1. thorium iridium arsenide (Th4IrAs3) (P4/nmm, tetragonal): r2SCAN average volume per atom 27 Å³ per atom
2. calcium copper sulfide (CaCu2S2) (P-3m1, trigonal): r2SCAN+rVV10 average volume per atom 17 Å³ per atom
3. P2NCl7 (R-3, rhombohedral): r2SCAN+D4 theoretical density 2.07 g/cc
4. K2CuSbSe4 (C2, monoclinic): r2SCAN+rVV10 average volume per atom 29 Å³ per atom
5. thallium iridium telluride (TlIrTe2) (P-3m1, trigonal): HSE06 theoretical band gap 0.0 eV
6. hafnium chromium boride (HfCrB4) (Pbam, orthorhombic): r2SCAN average volume per atom 9 Å³ per atom
7. CoIrGe2 (P21/m): r2SCAN total magnetic moment per atom 0.0 μB/atom
8. Pt5Ga3 intermetallic (Pbam, orthorhombic): PBE total magnetic moment per atom 0.0 μB/atom
9. sodium beryllium phosphide (NaBeP) (P63/mmc, hexagonal): r2SCAN+rVV10 E_form -0.6 eV per atom
10. La2Pt2In (P4/mbm): r2SCAN total magnetic moment per atom 0.0 μB/atom
11. potassium manganese chloride (KMn2Cl6) (I-42m, tetragonal): r2SCAN+U E_form -1.6 eV per atom
12. sodium lithium yttrium phosphide (NaLi2YP2) (P-3m1, trigonal): r2SCAN average volume per atom 18 Å³ per atom
13. strontium copper hydride (Sr3Cu2H9) (P-3m1, trigonal): r2SCAN theoretical band gap 0.0 eV
14. strontium bismuth iodide (Sr3BiI3) (Pm-3m, cubic): PBE total magnetic moment per atom 0.0 μB/atom
15. Li3Mn2In3O8 (P3m1): r2SCAN+U maximum magnetic moment on an individual atom 3.96 Bohr magnetons, magnetization 0.00 T, min(E_non-FM) − EFM -177 meV per magnetic atom
16. aluminum molybdenum oxide (Al3MoO6) (R-3, rhombohedral): r2SCAN+U maximum magnetic moment on an individual atom 1.58 Bohr magnetons, magnetization 0.00 T
17. rubidium thallium telluride (RbTlTe) (F-43m, cubic): r2SCAN+rVV10 theoretical density 5.09 g/cc, decomposition energy ΔEd (compound minus competing phases) 85 meV atom⁻¹, cohesive energy 2.57 eV per atom
18. copper manganese chloride (CuMnCl3) (R-3, rhombohedral): r2SCAN+U+rVV10 theoretical density 3.58 g/cc, decomposition energy ΔEd (compound minus competing phases) 18 meV atom⁻¹
19. Ti3Mo3Os2 intermetallic (R32, rhombohedral): r2SCAN theoretical density 11.00 g/cc, decomposition energy ΔEd (compound minus competing phases) 146 meV atom⁻¹, cohesive energy 6.22 eV per atom, N(EF) 0.65 per eV per atom
20. calcium lutetium oxide (CaLu2O4) (Fd-3m, cubic), temperature: 300: self-consistent phonons (a learned potential corrected by PBEsol, on DFT's structure as the potential relaxed it when warm) lowest static phonon frequency in the superlattice at room temperature (SCPH, PBEsol-corrected potential) 56 cm⁻¹, static frequency of the softest cell-doubling phonon at room temperature (SCPH, PBEsol-corrected potential) 56 cm⁻¹, static frequency of the lowest zone-centre optic mode at room temperature from SCPH using a potential corrected to PBEsol 70 cm⁻¹, σ^A (300 K, with ZPM, SCPH, PBEsol-corrected MLIP) 0.23, V(300 K) from SCPH with a PBEsol-corrected MLIP 14.87 Å³ per atom, vibrational free energy at room temperature (SCPH, PBEsol-corrected ML potential) 24.0 meV atom⁻¹ [measured: CaLu2O4 (Pnma): volume = 13.29 Å³/atom (diffraction)]
21. lithium scandium indium bromide (Li2ScInBr6) (P21, monoclinic): HSE06 theoretical Eg^dir 3.07 eV
22. chalcopyrite ZnSiAs2 (I-42d): r2SCAN shear modulus G 48.7 GPa, tensile modulus 121 GPa
23. LaBC5 (C2221, orthorhombic): r2SCAN theoretical density 4.29 g/cc, decomposition energy ΔEd (compound minus competing phases) -18 meV atom⁻¹, cohesive energy 7.16 eV per atom, N(EF) 0.23 per eV per atom
24. ScCrO2(OH)2 (Fdd2, orthorhombic): HSE06 theoretical Eg^dir 4.71 eV, theoretical density 3.97 g/cc
25. NbTc3 (Fm-3m): r2SCAN theoretical density 10.58 g/cc, decomposition energy ΔEd (compound minus competing phases) 189 meV atom⁻¹, cohesive energy 6.33 eV per atom, N(EF) 1.29 per eV per atom
26. C15 CaPt2 (Fd-3m, cubic): r2SCAN theoretical density 12.76 g/cc, decomposition energy ΔEd (compound minus competing phases) -99 meV atom⁻¹, cohesive energy 5.51 eV per atom, N(EF) 0.68 per eV per atom
27. Zr2CS (R3m): r2SCAN shear modulus G 121 GPa, tensile modulus 294 GPa
28. Sr2MnO4 (I4/mmm): r2SCAN+U theoretical density 5.45 g/cc
29. Sr2AsBr (R-3m): r2SCAN+rVV10 total magnetic moment per atom 0.0 μB/atom
30. Fr2TaOF5 (Cmc21, orthorhombic): r2SCAN+rVV10 average volume per atom 21 Å³ per atom
31. weberite Na2NiCoF7 (Imma): r2SCAN+U E_form -2.5 eV per atom
32. NiCrO3 (P-1): r2SCAN+U maximum magnetic moment on an individual atom 1.69 Bohr magnetons, magnetization 0.00 T